Computed values

## AcOH in R-3m
RS-DDH results
computed band gap: 5.13 eV

## trigonal BaO<sub>6</sub>SW in P3
hybrid DFT (HSE06) results
computed band gap: 4.60 eV

## rhombohedral AlHf<sub>2</sub>Pt<sub>3</sub> in R-3m
HSE12s+SOC results
computed band gap: 0.00 eV

## tetragonal ordered Ba<sub>0.5</sub>Sr<sub>0.5</sub>Te in P4/mmm
hybrid DFT (HSE06) results
computed band gap: 2.38 eV

## trigonal BaCaLi<sub>2</sub>P<sub>2</sub> in P-3m1
HISS results
computed band gap: 1.64 eV

## In5Ge in Cmmm
hybrid DFT (HSE06) results
remark: doubtful: it relaxed to a cell whose proportions differ from the given one's by over 8%
computed band gap: 0.00 eV

## Cs4AuLiAs2 in C2/m
PBEsol+D3(BJ) results
computed band gap: 0.91 eV

## LiBeAs in P4/nmm, +3% biaxial strain in the (100) plane, other dimensions held
r²SCAN+D3(BJ) results
computed band gap: 1.27 eV

## 1T-HfS2 in P-3m1
HSE06+D3(BJ) results
computed band gap: 1.85 eV
lab value: band gap = 1.96 eV

## trigonal As<sub>2</sub>F<sub>2</sub>O<sub>6</sub>Zr in P-3m1, at 2 GPa
r²SCAN0 results
computed band gap: 6.96 eV

## cubic BC<sub>4</sub>CuN<sub>4</sub> in P-43m
HSEsol results
computed band gap: 4.88 eV

## Sc4LiCu in Cmmm
hybrid DFT (HSE06) results
computed band gap: 0.00 eV

## rutile SnO2 in P42/mnm, -3.6% biaxial strain in the (100) plane, other dimensions held
r²SCAN-L results
computed band gap: 2.26 eV
lab value: SnO2 (P42/mnm): band gap = 3.6 eV (n-type)

## trigonal InO<sub>6</sub>Sc<sub>3</sub> in P-3m1
GW (G0W0 from HSE06) results
computed band gap: 4.84 eV

## tetragonal BaGe<sub>3</sub>Pd in I4mm, at 0.5 GPa
hybrid DFT (HSE06) results
computed band gap: 0.00 eV

## tetragonal AuCuSn in I4mm
HISS results
computed band gap: 0.00 eV

## Cd5HgS5Se in P3m1
DD-RSH-CAM results
computed band gap: 1.58 eV

## kawazulite (Bi<sub>2</sub>SeTe<sub>2</sub>), under +3.6% shear between [11-20] and [1-100]
HSE06+D3(BJ) results
computed band gap: 0.30 eV
lab value: unstrained Bi2SeTe2 (R-3m): band gap = 0.3 eV

## rhombohedral BeCd<sub>4</sub>SSe<sub>4</sub> in R3m
DFT (r2SCAN) results
computed band gap: 1.30 eV

## tetragonal EuIr<sub>2</sub>Ti<sub>2</sub> in I4/mmm, constrained to the CaTi<sub>2</sub>Ir<sub>2</sub> lattice
hybrid DFT (HSE06) results
computed band gap: 0.00 eV

## Sc4PSe3 in Pm-3m
DFT-LDA results
computed band gap: 0.00 eV

## tetragonal Au<sub>2</sub>Ge<sub>2</sub>Y in I4/mmm, at 3 GPa
HSEsol results
computed band gap: 0.00 eV

## Pb3Sn3Se2Te4 in C2/m, +3% biaxial strain in the (010) plane
DFT (r2SCAN) results
computed band gap: 0.34 eV

## monoclinic Al<sub>2</sub>Ga<sub>2</sub>P<sub>3</sub>Sb in C2, at 1.5 GPa
hybrid DFT (HSE06) results
computed band gap: 1.71 eV

## tetragonal ordered CdS<sub>0.5</sub>Se<sub>0.5</sub> in I-42d
DFT-LDA results
computed band gap: 0.49 eV

## tetragonal Ge<sub>3</sub>La<sub>2</sub>Ru<sub>4</sub>Zn in P-4m2
HSEsol results
computed band gap: 0.00 eV

## B2 AlRu in Pm-3m, under uniaxial strain of -3% in the [111] direction
rev-vdW-DF2 results
computed band gap: 0.00 eV
lab value: unstrained AlRu (Pm-3m): band gap = 0 eV (metallic, no gap)

## tetragonal GeRu<sub>2</sub>Ti in P4/mmm
hybrid DFT (HSE06) results
computed band gap: 0.00 eV

## trigonal NbVW in P-3m1, under +5.4% shear between [0001] and [1-100]
HISS results
remark: doubtful: it relaxed to a cell whose proportions differ from the given one's by over 8%
computed band gap: 0.00 eV

## MgO<sub>3</sub>Si post-perovskite
hybrid DFT (HSE06) results
computed band gap: 6.92 eV
lab value: MgO3Si (enstatite, Pbca): band gap = 8.8 eV (300 K, normal-incidence specular reflectance)

## orthorhombic HfTiW in Imma
DFT (PBEsol) results
computed band gap: 0.00 eV

## Zn3PbTe4 in P-43m
DFT (PBEsol) results
computed band gap: 0.00 eV